First-principles data

Within MACE-MPA-0 (machine-learned potential), VAuAl in Cmcm is found to have a highest Γ-point phonon frequency of the simulation cell of 263.5 1/cm.

trigonal PbRuTeO₆ in P312, No. 149 (biaxially strained by -1% in the (0001) plane) was studied in DFT (r2SCAN), where its magnetic moment equals 0.22 μB/atom.

Within DFT (r2SCAN), trigonal MgHg₅S₂Te₄ in P3m1, No. 156 (remark: without LO-TO splitting) is found to have a highest Γ-point phonon frequency of 271 1/cm.

rhombohedral ordered SnP₀.₅As₀.₅ in R3m, No. 160 was studied in PET-MAD-S 1.6+D3(BJ) (machine-learned potential), where its E_form equals -0.01 eV per atom.

Within PET-OMAD-S (machine-learned potential), tetragonal Ti₃Nb₃C₄N₂ in P4mm, No. 99 is found to have an atomic volume of 10.3 Å3/atom.

Within DFT (LDA), tetragonal Rb₂MnSnS₄ in I4̄2m, No. 121 (remark: doubtful: it includes the strain energy of another functional's geometry) is found to have an E_form of -0.88 eV per atom.

monoclinic BaHfAs₂O₈ in C2/m, No. 12 was studied in DFT-PBEsol (remark: doubtful), where its harmonic average of the effective mass of holes over crystal directions equals 3.588 m_e.

Within DFT-PBEsol, trigonal RaMgPH in P3m1, No. 156 (biaxially strained by +1% in the (0001) plane) is found to have a total energy per atom referenced to zero strain of 1.409 meV/atom and an average in-plane stress (tensile positive) of 1.054 GPa.

Within MACE-MPA-0 (machine-learned potential), HfNb3O6 in R-3 is found to have an E_form of -2.74 eV per atom.

Within SevenNet-l3i5 (machine-learned potential), rhombohedral Rb₂AuBr in R3̄m, No. 166 is found to have a bulk modulus of 10 GPa.

Within DFT (r2SCAN), tetragonal Pt₈Ga in I4/mmm, No. 139 is found to have a calculated E_gap of 0.00 eV.

Within DD-RSH-CAM, MgY2Te4 in R-3m (on the lattice of MgBi2Te4) is found to have a calculated Eg^dir of 2.818 eV.

Experiment gives Cr (Im-3m) a shear modulus of 115 GPa (handbook value), a Young's modulus of 279 GPa (300 K, bulk), a C11 of 348.4 GPa (bcc, 300 K), a C12 of 70.2 GPa (bcc, 300 K) and a C44 of 101 GPa (cubic, single crystal, 298 K, adiabatic). Within DFT (r2SCAN), cubic Cr in Im3̄m, No. 229 is found to have an average DOS within approximately ±0.4 eV of the Fermi level of 0.670 states/eV per atom, a polycrystalline shear modulus in the Voigt-Reuss-Hill approximation of 128.9 GPa, a Hill Young's modulus EH of 336.1 GPa, a single-crystal elastic constant C11 of 550.8 GPa, a single-crystal elastic constant C12 of 152.4 GPa and a single-crystal elastic constant C44 of 95.62 GPa.

MgZnO2 in R3m (+3.6% biaxial strain in the (10-10) plane) was studied in DFT-PBEsol, where its total energy per atom referenced to zero strain equals 16.37 meV/atom and its average in-plane stress (tensile positive) equals 6.379 GPa.

Within DFT-PBEsol, rhombohedral ordered Cd₀.₂Zn₀.₈Se₀.₄Te₀.₆ in R3m, No. 160 is found to have an electron effective mass of 0.08 m_e.

hexagonal HfCuZn in P6̄m2, No. 187 was studied in hybrid DFT (HSE06), where its average DOS within approximately ±0.2 eV of the Fermi level equals 0.566 states/eV per atom and its ⟨vF⟩ equals 5.211 10⁵ m/s.